Computed values

CaGeAs2 in I-42d by DFT (PBEsol) -> volume 24.9 Å³ per atom
Au3Ag4 in Immm, +1.2% uniaxial strain along [010] by HSEsol -> volume 16.9 Å³ per atom
CsYIn2Br3Cl3 in P1 by DFT (PBEsol) -> volume 36.1 Å³ per atom
niobium by DFT (PBEsol) -> volume 17.5 Å³ per atom; vs expt.: volume = 18.56 Å³/atom (diffraction)
BaMg2PtSi in I4mm by PET-OMAD-S (machine-learned potential) -> volume 22.9 Å³ per atom
Sn2PbSi in I-42d by HISS -> volume 31.3 Å³ per atom
ordered Ti2Se0.5S0.5 in P-6m2 by revTPSS -> volume 16.5 Å³ per atom
ordered Mg0.8Zn0.2O in R-3m, -1.6% biaxial strain in the (0001) plane by DFT (r2SCAN) -> volume 9.1 Å³ per atom
AgTl3P2Se2 in P-4m2 by DFT (PBEsol) -> volume 27.8 Å³ per atom
AgAuSn in R-3m by DFT (r2SCAN) -> volume 21.8 Å³ per atom
WPt5 in P-62m by SevenNet-0 (machine-learned potential) -> volume 15.7 Å³ per atom
Ti5VC3N3 in P3m1 by GFN1-xTB (tight binding) -> volume 9.1 Å³ per atom
Ca2LaAlO in P4/mmm by DFT (LDA) -> volume 22.4 Å³ per atom
NbRu2 in Fd-3m by DFT (PBEsol) -> volume 15.2 Å³ per atom
TiWCoPt in Pmmm by DFT (r2SCAN) -> volume 14.0 Å³ per atom
Ir5Tl in Cmmm by hybrid DFT (HSE06) -> volume 15.2 Å³ per atom
InGa3P3As in Amm2, +1% uniaxial strain along [001] by DFT (r2SCAN) -> volume 22.3 Å³ per atom
MgScIrPb in F-43m by DFT (PBEsol) -> volume 18.2 Å³ per atom
Ca7LaZn2 in Amm2 by SevenNet-0 (machine-learned potential) -> volume 34.9 Å³ per atom
HfNiP in P-6m2, +1.2% biaxial strain in the (0001) plane by r2SCAN-L -> volume 14.6 Å³ per atom
Cd8S6SeTe in R3m, -1% uniaxial strain along [0001] by PET-OMAD-S (machine-learned potential) -> volume 26.1 Å³ per atom
Au7Cu in Fmmm by DFT (PBEsol) -> volume 16.4 Å³ per atom
K2AuBi in Cmcm by DFT (LDA) -> volume 31.8 Å³ per atom
CaO2 in Pna21, -3% biaxial strain in the (001) plane by BLYP -> volume 12.9 Å³ per atom
Cd3As2O8 in P-1 by hybrid DFT (HSE06) -> volume 14.7 Å³ per atom; vs expt.: Cd3As2O8 (P21/c): volume = 13.91 Å³/atom (diffraction)
beta-cristobalite silica in I-42d, +2% uniaxial strain along [110] by optB88-vdW -> volume 13.7 Å³ per atom; vs expt.: unstrained SiO2 (P3221): volume = 12.58 Å³/atom (298 K, diffraction)
Y4Au3Li in P4/mmm by DFT (r2SCAN) -> volume 23.8 Å³ per atom
Ga3AlP3Sb in Amm2 by MACE-MPA-0 (machine-learned potential) -> volume 22.9 Å³ per atom
calcium titanate in R-3 by DFT (r2SCAN) -> volume 12.1 Å³ per atom; vs expt.: CaTiO3 (Pnma): volume = 11.18 Å³/atom (diffraction)
MgAuZn2 in I-4m2 by DFT (LDA) -> volume 15.1 Å³ per atom
HfPdGa in P-6m2 by DFT (r2SCAN) -> volume 16.9 Å³ per atom; vs expt.: HfPdGa (P-62c): volume = 16.99 Å³/atom (293 K, diffraction)
Sr2AsBr in R-3m, +2.4% biaxial strain in the (0001) plane by mBEEF -> volume 35.0 Å³ per atom